Hf3Zn5 in #65 | r2SCAN+rVV10 | current spin polarisation (positive for majority spin): 0.00 % | Fermi velocity (RMS average): 4.56 10⁵ m/s | smallest principal plasma frequency: 3.26 eV | resistivity–MFP product: 18.0 10⁻¹⁶ Ω m² | ρλ along the best axis: 15.2 10⁻¹⁶ Ω m² | resistivity–mean free path product along the least favorable axis: 22.1 10⁻¹⁶ Ω m²
Ca3ZnO4 in P4/mmm | r2SCAN meta-GGA | rigidity modulus: 79 GPa | Young's modulus of elasticity: 196 GPa
CdZnTe2 in #122 | r2SCAN+rVV10 | largest eigenvalue of κ_lat (r2SCAN, phonon BTE, T = 300 K): 5.53 W m-1 K-1
LaMoO4 in C2/c, (010) surface | r2SCAN+rVV10 | IP: 3.91 eV
KSn in #142, temperature: 600, carriers: holes, doping: 19 | r2SCAN's bands with HSE06's correction to the gap (with spin-orbit coupling) | calculated electronic band gap Eg with SOC included: 1.19 eV
CaBi2Se4 in #166 | HSE06 hybrid DFT | calculated energy band gap: 1.31 eV
chalcopyrite CuInSe2 | r2SCAN+rVV10 | volume per atom: 24.2 Å^3/atom; vs lab value: volume = 24.29 Å³/atom (diffraction)
LiEr6S8 in #225 | r2SCAN+rVV10 | E_f: -2.31 eV per atom
Pb2Bi2O2S3 in #12 | derived from AMSET without the carriers' screening of phonons (r2SCAN's bands fitted to HSE06's, with spin-orbit coupling), and from the phonons' Boltzmann equation (r2SCAN+rVV10) | dimensionless figure of merit at 900 K, optimised over electron concentration, with the phonon thermal conductivity scaled from 300 K: 0.797
(001) HoAlO3 perovskite surface | r2SCAN+rVV10 | E_surf: 2.15 J m-2
K2MnBr5 in #63 | r2SCAN+rVV10 | bulk modulus K: 14 GPa
Tb2PbN in P63/mmc | phonons alone in r2SCAN, at 300 K | electronic mean free path ℓ at T = 300 K calculated with r²SCAN: 9.3 nm
Nb4Ru in #12 | r2SCAN meta-GGA | volume per atom: 17.0 Å^3/atom
Ba2Mg6Si3 in #189 | r2SCAN meta-GGA | electrical resistivity due to phonon scattering at 300 K in the direction of highest conductivity (r²SCAN plus any spin-orbit coupling correction): 61.83 uOhm cm
CaMg14MnO16 in #123 | r2SCAN+U | MFP above which phonons contribute half of κL at 300 K from the Boltzmann transport equation with r²SCAN+U: 131.0 nm | Γ_4ph/Γ_total of heat-carrying phonons at 300 K (r2SCAN+U, BTE): 4.7 %
Sc2GeTe4 in #166 | r2SCAN+rVV10 | volume per atom: 29.1 Å^3/atom
Sc8C2N3 in C2/m | linear response in r2SCAN | electron-phonon coupling strength: 0.16
In2Ti2O7 in #227 | HSE06 hybrid DFT | E_f: -2.37 eV per atom
AgGaTe2 in I-42d | AMSET without the carriers' screening of phonons (r2SCAN's bands fitted to HSE06's, with spin-orbit coupling) | hole mobility at 600 K (AMSET): 58 cm²/Vs | AMSET power factor S²σ at optimal hole doping at 600 K: 18.8 μW/(cm K²) | S (AMSET, p = 10¹⁹ cm⁻³, T = 600 K): 341 μV/K | peak p-type ZT at 600 K with an assumed lattice thermal conductivity: 0.63 | hole mobility μh at 600 K along the second-highest-mobility axis (AMSET): 53 cm²/Vs | hole POP scattering rate at 600 K (undoped crystal): 57.0 per ps
Gd3In5O12 in #230 | HSE06, on the structure from r2SCAN, of the electrons alone, at long wavelengths | HSE06 birefringence: 0.000 | HSE06 refractive index: 1.996
Ca4MnO5 in #166 | r2SCAN meta-GGA | rigidity modulus: 70 GPa | Young's modulus of elasticity: 177 GPa
TbBi in #225 | r2SCAN+rVV10 | volume per atom: 31.2 Å^3/atom; vs lab value: volume = 30.96 Å³/atom (diffraction)
Y3Te2 in #62 | r2SCAN meta-GGA | Fermi velocity (RMS average): 3.26 10⁵ m/s | intraband plasma frequency for a-axis polarisation: 1.38 eV | plasma frequency ωp along b: 2.54 eV | plasma frequency along the c axis: 1.53 eV
Rb2VO3 in Cmcm | r2SCAN+U | bulk modulus K: 58 GPa